Simulation summary

We ran HSE06, with the vacuum from r²SCAN+rVV10 on the (001) face of Sn₂OS [P4/nmm] and found that its IP_HSE06 is 4.67 eV and its EA (HSE06, most stable surface) is 3.05 eV.

When H-form Si-substituted ATS-type AlPO₄ is calculated with r²SCAN-D4 geometry with tabulated atomic radii, the maximum diameter of a sphere that can diffuse through is 5.9 Å.

When Bi₂ZnF₈ [C2/m] is calculated with r2SCAN, the atomic volume is 14.4 A^3/atom.

We ran a hybrid's calculation of manganese's light (HSE06 ΔSCF on r²SCAN+U's structure, scaled to measurement) on monoclinic Li₂ZrO₃ and found that its spectral position of the Mn(IV) ²E line is 1.85 eV.

We ran r²SCAN+rVV10 on CaLaTeI₃ [P2₁/m] and found that its mass per unit volume is 4.90 g cm⁻³, its decomposition energy (negative if stable) is 31 meV atom⁻¹ and its E_coh per atom is 4.03 eV atom⁻¹.

We ran HSE06 with charged-cell correction on WSe2, doped with 10^20.7 cm⁻³ Ta, grown at 1100 °C with anion share 0.55 and found that its acceptor binding energy is 0.151 eV.

When LaBN₂ [R-3c] is calculated with r2SCAN, the net spin moment is 0.00 Bohr magnetons per atom.

When Al incorporated in Si(001) under H exposure with Δμ(H) = −0.7 eV is calculated with VASP (PBE), the γ is 0.988 J/m^2, the mean surface stress ⟨f⟩ is 0.485 N/m, the distance in μ from phase coexistence is 0.25 eV and the seg. energy is -0.666 eV.

We ran VASP (PBEsol with hybrid band edges) on ZnTe–CdTe alloy (10% CdTe) doped with As to 10^19.35 cm⁻³ and grown at 1000 °C at anion share 0.5 and found that its log₁₀ of the hole density in cm⁻³ is 19.33, its acceptor binding energy is 0.0519 eV, its log₁₀ of the concentration of compensating charges in cm⁻³ is 17.82 and its chemical potential excess over saturation is 0.0878 eV.

We ran PBE electron-phonon scattering with PBE bands corrected to HSE06, in an energy-diffusion equation on a 3C-BN voltage-blocking layer 10 µm thick with a dopant concentration of 2·10¹⁵ cm⁻³ and found that its electron drift velocity vn at electrical breakdown is 1.63 10⁷ cm/s.

We ran r2SCAN on LiBaH₃ [Pm-3m] and found that its atomic volume is 12.8 A^3/atom.

We ran VASP (PBEsol with hybrid band edges) on 10^19 cm⁻³ Al-doped silicon grown at a temperature of 1000 °C (remark: in holes, at the solubility limit) and found that its log10 of the doping limit per cubic centimeter is 19.16.